Computed values

Measurements on Tl3AsS4 (Pnma) find a volume of 27.39 Å³/atom (diffraction). At the PBE0 level, Tl3AsS4 in Pnma shows a V/N of 30 Å3/atom.
Measurements on Pd2In3 (P-3m1) find a formation enthalpy of -285 kJ/mol (at 300 K, by direct drop calorimetry). According to rVV10, Pd₂In₃ in P3̄m1 has an enthalpy of formation of -0.4 eV atom⁻¹.
As measured, NiTiO3 (R-3) has a static permittivity of 18 (ceramic). At the HSE06+D3 level, ilmenite-type NiTiO₃ (remark: D3 may have made this false) shows an ε_s of 18.
At the r2SCANh level, NaH in Fm-3m shows a theoretical energy band gap of 5.0 eV.